Simulation summary

We ran LDA on Si4H8N2S2 (space group C2/c, no. 15) and found that its hole mass (harmonic mean over directions) is 4.101 m_e.
When Ta2Lu3N5O2 (space group I4/mmm, no. 139) is calculated with MACE-MPA-0 (machine-learned potential), the volume is 13.1 Å³ per atom.
We ran GGA-PBEsol on WMnFeZn (space group F-43m) (on the lattice of WMnFeAl) and found that its elastic Debye temperature is 439.6 K.
When lead molybdate (space group I4_1/amd, no. 141) is calculated with r²SCAN, the calculated smallest direct gap is 3.196 eV.
When Ga6AsSb5 (space group Pmm2) is calculated with LDA, the formation energy is -0.15 eV per atom.
When Cd2Ag4SiGeS8 (space group Pm, no. 6) (+2% biaxial strain in the (001) plane, other dimensions held) is calculated with GLLB-SC, the calculated smallest direct gap is 1.982 eV.
When SnPb3S4 (space group Cmmm, no. 65) is calculated with GGA-PBEsol, the volume is 25.2 Å³ per atom.
When RuGe2 (space group P4/mmm, no. 123) is calculated with SCAN (remark: doubtful: it includes the strain energy of another functional's geometry), the formation energy is -0.24 eV per atom.
When Eu2Cs2AsSb (space group P4mm, no. 99) is calculated with HSE (remark: doubtful: it includes the strain energy of another functional's geometry), the formation energy is -0.90 eV per atom.
We ran GGA-PBEsol on InGaS2Se (space group Cm) and found that its calculated band gap is 0.24 eV.
We ran GGA-PBEsol on Pb2STe (space group R3m) (R3m order with 38% unlike pairs) and found that its energy relative to the R-3m order with 25% unlike pairs is -0.502 meV/atom.
We ran TASK on Hg3PI3 (space group Pm, no. 6) and found that its hole mass (harmonic mean over directions) is 0.265 m_e.
When CF5NS2 (space group P-1, no. 2) (at 4.5 GPa) is calculated with PBEsol+D3, the volume is 11.5 Å³ per atom. Measurements on CF5NS2 (P-1) at ambient pressure find a volume of 15.72 Å³/atom (diffraction).
When Eu2H3I (space group P-3m1, no. 164) is calculated with r²SCAN, the lowest optical phonon at the zone centre (negative if imaginary) is 73.18 cm⁻¹.
We ran LDA on zinc aluminum telluride (space group P-42m, no. 111) and found that its bulk modulus is 42 GPa.
We ran GGA-PBEsol on mitrofanovite Pt3Te4 (at 2 GPa) and found that its density of states within about 0.2 eV of the Fermi level is 0.316 states/eV per atom.
When SnMoHf2Te6S2 (space group P2/m, no. 10) is calculated with r2SCAN+rVV10, the net magnetic moment is 0.21 μB per atom.
When FeGaCu2O4 (space group P-6m2, no. 187) (+0.75% shear strain between [1-100] and [0001]) is calculated with HSE, the calculated band gap is 1.77 eV. When CuGa0.5Fe0.5O2 (alloy, delafossite, R-3m) is measured, the optical gap is 3.4 eV (film, direct).
When TaAg3S3Te (space group R3m, no. 160) is calculated with r²SCAN, the calculated band gap is 1.95 eV.
We ran r²SCAN on Ga7N6Sb (space group R3m, no. 160) and found that its density of states within about 0.4 eV of the Fermi level is 0.086 states/eV per atom.
We ran r²SCAN on Pd3MnFe4 (space group P4/mmm, no. 123) and found that its density is 9.126 g/cm³, its mean distance to the nearest neighbour is 2.657 Å, its lattice constant a is 2.714 Å, its lattice constant c is 14.76 Å and its mean distance from the Mn site to its 12 nearest neighbours is 2.663 Å.
We ran PET-OMAD-S (machine-learned potential) on Rh4La3Si4 (space group Immm, no. 71) and found that its volume is 18.9 Å³ per atom.
We ran r²SCAN on FeCuCaGe2 (space group I-4m2, no. 119) (remark: not the ground state) and found that its net magnetic moment is 0.57 μB per atom.
We ran GGA-PBEsol on Ba2FeCu3Ga10 (space group Cm) (at 10 GPa) and found that its calculated band gap is 0.00 eV.
We ran r²SCAN on Al5PSb4 (space group I-4) (at 4.5 GPa) and found that its hole mass (harmonic mean over directions) is 0.280 m_e.
When diniobium carbide (space group Pnnm, no. 58) is calculated with r²SCAN, the formation energy is -0.63 eV per atom. Measurements on Nb2C (phase not stated) find a formation enthalpy of -45.4 kcal/mol (298 K).
When AlScLu2O6 (space group C2/m, no. 12) (-1.5% uniaxial strain along [010]) is calculated with N12, the mean electron effective mass is 0.66 electron masses.
We ran HISS on CuPt5Co4 (space group P4/mmm, no. 123) (+3% biaxial strain in the (001) plane, other dimensions held) and found that its calculated band gap is 0.00 eV.
We ran evGW0@r2SCAN on lithium orthovanadate (space group I-43m, no. 217) and found that its calculated band gap is 5.28 eV. In the lab, Li3VO4 (Pmn21) shows an optical gap of 3.87 eV (single crystal, UV-visible transmission edge).
We ran r²SCAN on AlCr3CoZnSe8 (space group R3m, no. 160) (remark: not the ground state) and found that its volume is 20.8 Å³ per atom.
We ran LDA on Sn2TiTe6 (space group R-3, no. 148) (R-3 order with 33% unlike pairs) and found that its density of states within about 0.4 eV of the Fermi level is 0.568 states/eV per atom.
We ran PET-OMat-S (machine-learned potential) on NiRhV2 (space group P4/mmm, no. 123) and found that its bulk modulus is 202 GPa.